First-principles data

- HfVS4 (space group No. 164), +2% biaxial strain in the (0001) plane: PBE+D3(BJ) atomic volume 19.5 A^3/atom
- zirconium orthogermanate (space group No. 115): PBE atomic volume 11.0 A^3/atom [expt.: ZrGeO4 (I41/a): volume 10.41 Å³/atom (diffraction)]
- CSi3 (space group No. 115): PET-OMAD-S (machine-learned potential) atomic volume 14.6 A^3/atom
- B2 TiFe: r²SCAN atomic volume 12.7 A^3/atom [expt.: volume 13.18 Å³/atom (diffraction)]
- AgSbTi2O6 (space group R3), -0.75% biaxial strain in the (0001) plane: MACE-MPA-0 (machine-learned potential) atomic volume 14.3 A^3/atom
- indium orthophosphate (space group No. 62), +1.2% uniaxial strain along [010]: LDA atomic volume 12.2 A^3/atom [expt.: unstrained InPO4 (Cmcm): volume 11.75 Å³/atom (diffraction)]
- WTi3C4 (space group R-3m), -2% biaxial strain in the (0001) plane: PBEsol atomic volume 9.7 A^3/atom
- YAgGe (space group No. 189), -2% uniaxial strain along [11-20]: r²SCAN atomic volume 20.4 A^3/atom